We ran PET-OMat-S (machine-learned potential) on Ni2O4Si spinel and found that its volume is 9.6 Å³/atom. Experimentally, it has a volume of 9.30 Å³/atom (296 K, diffraction). We ran DFT (PBEsol) on orthorhombic FePt5 in Cmmm and found that its near-Fermi-level density of states (DOS, window half-width ≈ 0.2 eV) is 1.014 states/eV per atom, its spin polarization P close to the Fermi level is -15.18 %, its modulus of rigidity (Hill average) is 95.43 GPa, its E_Hill is 255.9 GPa, its maximum spin magnetic moment on a single atom is 3.264 Bohr magnetons and its Poisson's ratio (Voigt–Reuss–Hill average) is 0.341. We ran DFT (LDA) on tetragonal BrIO2Y2 in P4mm and found that its B0 is 41 GPa. When Sr3BiBr3 in Pm-3m is calculated with DFT (PBEsol), the volume is 37.5 Å³/atom. We ran hybrid DFT (HSE06) on tetragonal Co3TaZn2 in P4/mmm (remark: doubtful: the cell isn't fully relaxed) and found that its calculated bandgap is 0.00 eV. When cubic NbVW2 in Fm-3m is calculated with hybrid DFT (HSE06), the enthalpy of formation is -0.01 eV atom⁻¹. We ran DFT (r2SCAN) on tetragonal B2GeMgN4 in I-42m (+2.4% uniaxial deformation along [100]) and found that its unit cell dimension c is 8.366 Å, its density ρ is 4.240 g/cm3, its ⟨dNN⟩ is 1.711 Å, its shortest bond length from Ge to its first coordination sphere is 1.854 Å, its maximum first-shell Ge–neighbour separation r_max is 1.854 Å and its average strain perpendicular to the loading direction is -0.700 %. We ran TM on CrB-type BNi and found that its volume is 7.8 Å³/atom. As measured, it has a volume of 8.02 Å³/atom (diffraction). When zinc-blende GaSb in F-43m (at 4 GPa) is calculated with DFT (PBEsol), the volume is 26.7 Å³/atom. We ran DFT (r2SCAN) on tetragonal Al3CCr8 in P422 and found that its near-Fermi-level density of states (DOS, window half-width ≈ 0.4 eV) is 0.834 states/eV per atom. We ran DFT (PBEsol) on tetragonal AgGaGe5 in P4/mmm (remark: without LO-TO splitting) and found that its highest phonon wavenumber at q = 0 (without LO–TO splitting) is 162 1/cm. We ran DFT (r2SCAN) on tetragonal AgPt2Zn in I-4m2 (at the lattice parameters of RhPt2Zn) and found that its ⟨dNN⟩ is 2.725 Å and its average Ag-site bond length (12 nearest neighbors) is 2.734 Å. We ran DFT (PBEsol) on tetragonal Cl2FeO2Sr2 in I4/mmm and found that its polycrystalline transverse sound velocity is 2.810 km/s and its ΘD (elastic) is 360.7 K. When trigonal Al3AsPSb in P3m1 ((11-20) biaxial strain, ε = +1.6%) is calculated with PET-OMat-S (machine-learned potential), the volume is 25.2 Å³/atom. When K2MgZnAu2Se4 in C222 is calculated with DFT (r2SCAN), the reciprocal of the direction-averaged inverse hole effective mass is 0.463 mₑ and the highest Γ-point phonon frequency of the simulation cell is 299.8 1/cm. We ran DFT (r2SCAN) on monoclinic AlGePSr2 in P21/m (remark: without LO-TO splitting) and found that its highest phonon wavenumber at q = 0 (without LO–TO splitting) is 352 1/cm. We ran PET-OMAD-S (machine-learned potential) on trigonal BiBr6RbSr in P312 and found that its modulus of rigidity (Hill average) is 3.58 GPa, its E_Hill is 9.60 GPa, its stiffness matrix element C11 is 20.38 GPa, its stiffness matrix element C12 is 12.76 GPa, its stiffness matrix element C13 is 6.93 GPa and its stiffness matrix element C33 is 8.80 GPa. We ran PET-OMAD-S (machine-learned potential) on monoclinic GaKSe2 in C2/c and found that its enthalpy of formation is -0.91 eV atom⁻¹. When tetragonal CuZn4 in I4/mmm is calculated with DFT (PBEsol), the near-Fermi-level density of states (DOS, window half-width ≈ 0.2 eV) is 0.265 states/eV per atom. When ReWSe2Te2 in P3m1 is calculated with r2SCAN+rVV10 (remark: without LO-TO splitting), the highest phonon wavenumber at q = 0 (without LO–TO splitting) is 278 1/cm. We ran HSE06+BSE on LuGaO3 in Imma (on the lattice of LuAlO3) and found that its BSE refractive index at 589 nm is 2.048. When orthorhombic PdW4 in Fmmm is calculated with DFT (PBEsol), the volume is 15.4 Å³/atom. When monoclinic Pt2S3Se5Ti2 in Pm is calculated with SCAN+rVV10, the near-Fermi-level density of states (DOS, window half-width ≈ 0.4 eV) is 0.241 states/eV per atom. When trigonal MgS2Te4Zn5 in P3m1 (under 6 GPa) is calculated with DFT (PBEsol) (remark: without LO-TO splitting), the highest phonon wavenumber at q = 0 (without LO–TO splitting) is 424 1/cm.